DFT results

Formula; Symmetry; System; Method; Calculated minimum vertical band gap [eV]; observed
Cu2GaAlS4; I-4, #82; (001) biaxial strain, ε_∥ = +2.25%, ε_⊥ = 0; DFT (PBE); 0.825; -
Sc2InN3; P-3m1, #164; +3.6% shear, axes [0001] and [1-100]; DFT-LDA; 0.935; -
TiSi3O8; C2/m, #12; -; HSEsol; 3.483; -
TiO2(B); C2/m; -; r2SCANh; 4.196; TiO2 (anatase, I41/amd): smallest direct gap = 3.98 eV (experiment quoted from earlier work)
Ga2Al3P2As3; Cm, #8; -; DFT-LDA; 1.351; -
SnSi7; Cm, #8; uniaxial [100] strain of +1.5%; GLLB-SC; 0.659; -
cubic WO3; -; +1.6% (111) biaxial strain; HSE06@PBE; 3.078; unstrained WO3 (P21/c): smallest direct gap = 3.5 eV (direct optical gap, photoelectrochemical)
Ce2ZrO6; P-3m1; -; LDA (VWN); 1.761; -
LuInO3; P6_3/mmc, #194; -; PBE+D3; 1.842; -
SiO2; C2; -; r2SCAN meta-GGA; 6.520; SiO2 (P42/mnm): optical gap = 8.75 eV (single crystal, 290 K, optical absorption threshold)
GaAl3O6; R3, #146; -; PBE0@PBE; 7.424; GaAl3O6 (alloy, R-3c): band gap = 7.88 eV (film, XPS energy-loss onset)
YCu2GaO4; P-3m1, #164; in the ScCu2GaO4 lattice; GW (G0W0@PBE); 2.897; -
Sn3SSe5; P3m1; +2% biaxial strain in the (0001) plane, other dimensions held; PBE+D3; 0.511; unstrained Sn3SSe5 (alloy, P-3m1): optical gap = 1.41 eV (300 K, piezoreflectance)
CO2; P3_121, #152; -; GW (G0W0@PBEsol); 9.312; -
AlAsO4; I-4, #82; +1.6% (001) biaxial strain; HSE06@PBE; 6.342; -
Li2TiSiO5; P4/nmm; -; HSEsol; 5.509; -
2H-SnS2; P-3m1; -2.4% biaxial strain in the (0001) plane, other dimensions held; PBE+D3(BJ); 1.895; unstrained SnS2 (CdI2 type, P-3m1): smallest direct gap = 2.88 eV (single crystal, forbidden direct transitions, optical absorption)
Hf2SnO6; P-3m1, #164; -; B3LYP; 5.006; -
wurtzite GaP; -; +0.75% (0001) biaxial strain; HSE06@PBE; 1.996; GaP (P63mc): band gap = 2.19 eV (nanostructure, film, 10 K, photoluminescence excitation)
Mg2AsCl; R3m, #160; -1.5% (0001) biaxial strain; HSE06 hybrid DFT; 0.608; -
wurtzite CdSe; -; -; GW (G0W0@PBE); 1.353; band gap = 1.75 eV (hexagonal)
Rb4PtPdC4; P-3m1, #164; +3% (0001) biaxial strain; DFT (PBEsol); 1.182; -
In2SeS; P3m1; at 4.5 GPa; PBE0; 2.152; -
InGa2P3; Imm2, #44; -; HSE06@PBE; 1.798; -